First-principles data

DFT (r2SCAN) run on orthorhombic LiTmSn2 (Cmcm) finished: volume = 22.8 A^3/atom
DFT (PBEsol) run on LaAlGeH (P3m1) finished: volume = 17.6 A^3/atom
DFT (r2SCAN) run on hexagonal KTl3 (P63/mmc) finished: volume = 34.4 A^3/atom
r2SCAN+rVV10 run on hexagonal Ca2Os2I (P63/mmc) finished: volume = 26.3 A^3/atom
r2SCAN+rVV10 run on CaRuSi (P4/nmm) finished: volume = 19.8 A^3/atom
DFT (r2SCAN) run on ThRh2Si2 (I4/mmm) finished: volume = 17.1 A^3/atom
DFT (r2SCAN) run on orthorhombic Ra2Ba3Ge3 (Fmmm) finished: volume = 39.6 A^3/atom
DFT (r2SCAN) run on trigonal NaCaAu2P2 (P-3m1) finished: volume = 21.0 A^3/atom
r2SCAN+rVV10 run on Bi4Ga2Se9 (C2/m) finished: volume = 28.7 A^3/atom
hybrid DFT (HSE06) run on cubic Cs2AcIO6 (Fm-3m) finished: volume = 17.1 A^3/atom
r2SCAN+rVV10 run on rhombohedral In2SeS (R3m) finished: volume = 27.9 A^3/atom
r2SCAN+rVV10 run on monoclinic TlI3 (C2/m) finished: volume = 41.7 A^3/atom
r2SCAN+rVV10 run on hexagonal BaMo3As3 (P63/m) finished: volume = 22.5 A^3/atom
r2SCAN+rVV10 run on orthorhombic LiSrN (Pnma) finished: volume = 16.4 A^3/atom
DFT (r2SCAN) run on hexagonal NaNbS2 (P63/mmc) finished: volume = 17.9 A^3/atom; vs measured: volume = 17.81 Å³/atom (diffraction)
r2SCAN+D4 run on tetragonal Cd2OF2 (I-42d) finished: volume = 14.8 A^3/atom
r2SCAN+rVV10 run on Cs2SnP2O7 (P4bm) finished: volume = 18.3 A^3/atom
DFT (r2SCAN) run on monoclinic Ga12P10Se2S (P21) finished: volume = 21.0 A^3/atom
r2SCAN+rVV10 run on monoclinic PbHSCl (C2/m) finished: volume = 22.2 A^3/atom
DFT (r2SCAN) run on orthorhombic RbAc2CuTeS3 (Cmcm) finished: volume = 31.8 A^3/atom
DFT (r2SCAN) run on rhombohedral RbTaF6 (R-3) finished: volume = 16.2 A^3/atom
r2SCAN+rVV10 run on Tl2AcAgTe3 (R3m) finished: volume = 35.4 A^3/atom
r2SCAN+rVV10 run on BaPbS2 (Pm) finished: volume = 30.1 A^3/atom
DFT (r2SCAN) run on hexagonal La2CCl (P63/mmc) finished: volume = 23.8 A^3/atom; vs measured: La2CCl (R-3m): volume = 23.54 Å³/atom (diffraction)